When Sc2Te3 (Fddd) is measured, the volume is 29.41 Å³/atom (298 K, diffraction). scandium sesquitelluride in #11 was studied in r2SCAN meta-GGA, where its volume equals 30.7 Å³/atom. In the lab, unstrained CdSe (P63mc) shows a volume of 28.05 Å³/atom (diffraction). zinc-blende CdSe in F-43m (-3% uniaxial strain along [111]) was studied in Stillinger-Weber (force field), where its volume equals 27.2 Å³/atom. NiAg₄Al₅ in #123 was studied in r2SCAN meta-GGA, where its volume equals 15.4 Å³/atom. Within r2SCAN+SOC, Mg₅Y in #123 is found to have a volume of 24.1 Å³/atom. TaMoSe₂Te₂ in #156 (-1.6% biaxial strain in the (0001) plane) was studied in BEEF-vdW, where its volume equals 24.6 Å³/atom. Within r2SCAN+SOC, HfTa₃In₈ in #139 is found to have a volume of 21.8 Å³/atom. Ba₂AgAs in #225 was studied in MS2, where its volume equals 32.2 Å³/atom. NaCrTiS₄ in #8 (at 2.5 GPa) was studied in r2SCAN meta-GGA, where its volume equals 19.3 Å³/atom. In₂TeS₄ in #12 was studied in r2SCAN+D3(BJ), where its volume equals 26.0 Å³/atom. Sr₂OIBr in #46 (+1.5% biaxial strain in the (100) plane) was studied in r2SCAN meta-GGA, where its volume equals 30.9 Å³/atom. ordered InP₀.₈As₀.₂ in #119 was studied in r2SCAN+SOC, where its volume equals 26.3 Å³/atom. Y₃Sc₂InN₆ in #12 was studied in PET-MAD-S 1.6 (machine-learned potential), where its volume equals 13.3 Å³/atom. Within r2SCAN meta-GGA, Cs2Rb2NaLi3S4 in Fmm2 is found to have a volume of 26.1 Å³/atom. MgAgCl₃ in #148 was studied in DFT-LDA, where its volume equals 20.5 Å³/atom. Pd₉Ag₂Au in #164 was studied in r2SCAN meta-GGA, where its volume equals 15.5 Å³/atom. ZrAuGa in #187 was studied in PET-OMAD-S (machine-learned potential), where its volume equals 18.0 Å³/atom.